- La4SnGe3 (Cm), under biaxial strain of -3% in the (010) plane: WC calculated band gap 0.0 eV
- Ti2TaAl3 (Cmmm): HSE06 calculated band gap 0.0 eV
- Cs3Rb3Au2Br4 (C2/m): MS2 calculated band gap 3.4 eV
- NaCd2GaS4 (I-42m): rev-vdW-DF2 calculated band gap 1.5 eV
- Ga4NP3 (P-4m2): evGW@r2SCAN calculated band gap 1.5 eV
- Pt5InAl4 (P4/mmm): HSE06 calculated band gap 0.0 eV
- Ta2O5 (Pmmn), uniaxial [001] strain of +2%: DSH calculated band gap 5.3 eV; vs expt.: unstrained Ta2O5 (phase not stated): band gap 3.9 eV
- SnZn4Se5 (Imm2), +1% biaxial strain in the (001) plane: DD-RSH-CAM calculated band gap 1.6 eV
- Sc2CS (R3m), under biaxial strain of +2% in the (0001) plane: PBEsol calculated band gap 0.0 eV
- Mn (Fm-3m): HSE06 calculated band gap 0.0 eV; vs expt.: Mn (β, P4132): band gap 0 eV (metallic, no gap)
- NaZnAs (P4/nmm): rSCAN calculated band gap 0.9 eV
- omeiite (OsAs2): PBEsol calculated band gap 0.7 eV; vs expt.: band gap 0.9 eV (powder, 300 K, optical reflectance)